Simulation summary

| compound | symmetry | case | theory | remark | result | measured |
|---|---|---|---|---|---|---|
| Cr1 La1 O4 | No. 88 | non-spin-polarized | vdW-DF-cx | - | density of states within about 0.4 eV of the Fermi level 0.753 states/eV per atom | - |
| Cd1 Hg2 Te3 | No. 139 | - | HSEsol | - | density of states within about 0.2 eV of the Fermi level 0.381 states/eV per atom | - |
| Cs2TlCl5 | I4mm | -1.5% uniaxial strain along [110] | HSE06 hybrid DFT | - | mean electron effective mass 0.71 m_e | - |
| NiAg2Cu2Ir2 | P1 | P1 order with 68% unlike pairs | WC | - | density of states within about 0.4 eV of the Fermi level 1.110 states/eV per atom | - |
| Ca1 Ga2 P4 Sr2 | No. 1 | - | HSE06 hybrid DFT | - | calculated band gap 1.8 eV | - |
| Mo1 S6 Se2 Sn3 | No. 6 | - | rev-vdW-DF2 | doubtful: the average over energy may be far from the value at the Fermi level itself, and can even change the other way | density of states within about 0.4 eV of the Fermi level 0.263 states/eV per atom | - |
| ordered HfTe0.25Se0.75 | No. 5 | - | HSE12 | - | calculated band gap 0.0 eV | - |
| Ru7Rh2Ni | P3m1 | -4.5% biaxial strain in the (0001) plane | r2SCAN meta-GGA | - | volume 12 Å³/atom | - |
| H6 Rh1 Sc1 | No. 166 | - | r2SCAN meta-GGA | - | formation energy -0.3 eV/atom | - |
| Al1 Pt1 Ti1 | No. 194 | - | RPA@r²SCAN | - | formation energy -0.9 eV/atom | - |
| anti-La2O3-type Mg3N2 | - | +1.5% biaxial strain parallel to (11-20) | MACE-MPA-0 (machine-learned potential) | - | energy relative to the unstrained cell 3.285 meV/atom; mean in-plane stress, positive in tension 2.976 GPa | - |
| C1 Ge1 La1 Si1 W2 | No. 99 | - | PET-OMat-S (machine-learned potential) | - | bulk modulus 156 GPa | - |
| LaTiNO2 | I212121 | +3% biaxial strain in the (001) plane, other dimensions held | r2SCAN meta-GGA | - | mean distance to the nearest neighbour 2.128 Å; shortest distance from N to its first shell of neighbours 1.973 Å; longest distance from N to its first shell of neighbours 1.973 Å | - |
| Ag7 Au1 Ca2 P4 | No. 6 | -2.4% biaxial strain parallel to (001) | mBEEF | - | density of states within about 0.4 eV of the Fermi level 0.167 states/eV per atom | - |
| ordered PdGe0.5Si0.5 | No. 26 | in the Ni2GeSi lattice | DFT (PBEsol) | - | density of states within about 0.2 eV of the Fermi level 0.215 states/eV per atom | - |
| Cu3Au-type ZrIr3 | - | pressure: 2 GPa | DFT (PBEsol) | - | volume 15 Å³/atom | ZrIr3 (Pm-3m) at ambient pressure: volume 15.33 Å³/atom (diffraction) |
| Al4 Ga2 P3 Sb3 | No. 115 | - | PET-MAD-S 1.6+D3(BJ) (machine-learned potential) | - | volume 24 Å³/atom | - |
| PbTiAs2O8 | C2/m | - | r2SCAN meta-GGA | - | volume 14 Å³/atom | - |
| ordered VMoSe0.5Te3.5 | No. 156 | in the W2Mo2SeTe7 lattice | DFT-LDA | - | net magnetic moment 0.1 μB/atom | - |
| Cu1 In1 O6 Sn2 | No. 146 | - | DFT (PBEsol) | - | volume 12 Å³/atom | - |
| Ag1 F5 Mg2 | No. 63 | -1% biaxial strain parallel to (001) | r2SCAN meta-GGA | - | volume 12 Å³/atom | - |
| ordered GaTe0.625Se0.375 | No. 6 | Pm ordered phase, 19% dissimilar pairs | rev-vdW-DF2 | - | volume 29 Å³/atom | - |
| Co3 Ir1 | No. 44 | -1.6% biaxial strain parallel to (001) | MACE-MPA-0 (machine-learned potential) | - | volume 12 Å³/atom | - |
| Co1 Ni1 Ru1 Si6 | No. 156 | - | HSE12s | - | density of states within about 0.2 eV of the Fermi level 0.260 states/eV per atom | - |